Within DFT-PBE, CsNdO2 (I41/amd, tetragonal) is found to have a cell volume per atom of 21.3 Å^3/atom. When CsNdO2 (P63/mmc) is measured, the volume is 20.03 Å³/atom (diffraction).
Within DFT-PBEsol, ordered Sn0.5Ge0.5Se2 (P21/c, monoclinic) (uniaxial [010] strain of +1.6%) is found to have an a of 6.762 Å, a length of lattice vector b of 6.756 Å, a c of 6.842 Å, a ρ of 5.415 g/cm³, a mean distance to the closest neighbouring atom of 2.561 Å and a minimum first-shell coordination distance d_min of Ge of 2.777 Å.
Within PET-OMat-S (machine-learned potential), Fe4Co2PtNi (Amm2) (-3.6% uniaxial strain along [100]) (remark: doubtful: it relaxed to a cell whose proportions differ from the given one's by over 8%) is found to have a strain-induced change in total energy of -1.369 meV/atom and a σ_uniaxial (tensile > 0) of -0.099 GPa.
Within DFT-PBE, HfZrN2 (C2/m) is found to have a N(E) within ~0.4 eV of E_F of 0.317 states/eV per atom and a relative energy vs. the C2/m ordering with 50% heteroatomic pairs of -5.265 meV/atom.
Within DFT-PBEsol, ThCr2Si2-type As2BaRh2 (uniaxial [100] strain of +2%) is found to have a N(E) within ~0.2 eV of E_F of 0.697 states/eV per atom, a strain-induced change in total energy of 2.949 meV/atom and a σ_uniaxial (tensile > 0) of 2.226 GPa.
Within HSE06@PBE, a 2D slab of BiGeS4Sb is found to have a theoretical energy gap of 1.54 eV.
Within PET-OMAD-S (machine-learned potential), Mo3N4Nb (C2/m, monoclinic) (remark: without LO-TO splitting) is found to have a maximum zone-center phonon frequency (no LO-TO splitting) of 642 cm-1.
wurtzite BN (uniaxial [11-20] strain of +1.5%) was studied in MACE-MPA-0 (machine-learned potential), where its strain-induced change in total energy equals 3.179 meV/atom and its σ_uniaxial (tensile > 0) equals 11.39 GPa.
Ni3Pd2PtSi3 (Amm2, orthorhombic) was studied in MACE-MPA-0 (machine-learned potential), where its cell volume per atom equals 12.8 Å^3/atom.
Within DFT-PBE, γ-H2V is found to have an a of 4.211 Å, a ρ of 4.712 g/cm³ and a mean distance to the closest neighbouring atom of 1.823 Å. Experiment gives H2V (Fm-3m) a = 4.24 Å (γ, fcc dihydride) and a density of 4.51 g/cm³.
Within PBE+D2, ordered Ge0.5Sn0.5MoTe3 (R3, rhombohedral) (under biaxial strain of -1.5% in the (0001) plane) is found to have a N(E) within ~0.2 eV of E_F of 0.497 states/eV per atom, an electron spin polarization in an energy window around E_F of 74.67 % and a largest local spin magnetic moment μ_spin of 1.752 Bohr magnetons.
CaTlBi (F-43m) was studied in DFT-PBEsol (remark: without LO-TO splitting), where its maximum zone-center phonon frequency (no LO-TO splitting) equals 126 cm-1.
Cu5Ni (P4/mmm, tetragonal) (uniaxial [100] strain of -0.5%) was studied in DFT-PBE, where its cell volume per atom equals 11.6 Å^3/atom.
CuAu-I-type GaAs0.5Sb0.5 (under biaxial strain of -1.2% in the (001) plane) was studied in DFT-r2SCAN, where its theoretical minimum direct band gap equals 0.289 eV. In the lab, unstrained GaAs0.5Sb0.5 (alloy, F-43m) shows a band gap of 0.81 eV.
Ag3Cl4Cu (R-3m, rhombohedral) was studied in GFN1-xTB (tight binding), where its cell volume per atom equals 20.2 Å^3/atom.
S3SeSnV (P3m1, trigonal) (uniaxial [1-100] strain of -1.2%) was studied in PBE+D3(BJ), where its theoretical energy gap equals 0.00 eV.